DFT results

monoclinic zirconium titanate (001) (P2/c, #13) (d_slab = 10.2 Å) was studied in HSE06, where its calculated band gap Eg equals 3.82 eV. When bulk ZrTiO4 (alloy, Pbcn) is measured, the band gap is 3.65 eV (diffuse reflectance at room temperature).
tetragonal GaAlWO₆ (100) (P4̄2₁m, #113) (d_slab = 4.6 Å) was studied in PBE0@PBE, where its calculated band gap Eg equals 5.11 eV.
tetragonal TaNbRu₂ (110) (P4/mmm, #123) (d_slab = 4.3 Å) was studied in r2SCAN, where its calculated band gap Eg equals 0.00 eV.
tetragonal Pb₃Se₂Te (110) (I4/mmm, #139) (d_slab = 9.3 Å) was studied in PBE0@PBE, where its calculated band gap Eg equals 1.66 eV.
Within PBEsol, monoclinic Sn₂GeSi (010) (Cm, #8) (d_slab = 11.0 Å) is found to have a calculated band gap Eg of 0.00 eV.
Sr2OS (R-3m) was studied in PBE, where its calculated band gap Eg equals 2.46 eV.
Within HSE06, monoclinic Hf₂ZrSe₆ (C2/m, #12) is found to have a calculated band gap Eg of 0.81 eV.
Within r2SCAN, In2GaAl2Sb5 (Cm) is found to have a calculated band gap Eg of 0.54 eV.
An atomically thin sheet of monoclinic MoReSe₄ (Cm, #8) (layer number N = 1) was studied in r2SCAN+rVV10, where its calculated band gap Eg equals 0.00 eV.
Within HSEsol, an atomically thin sheet of Ga₂SeS is found to have a calculated band gap Eg of 2.90 eV.
Within HSE03, an atomically thin sheet of Sc₂SeS₂ is found to have a calculated band gap Eg of 2.02 eV.
tetragonal MnZnS₂ (P4/mmm, #123) was studied in HSE06, where its calculated band gap Eg equals 0.00 eV.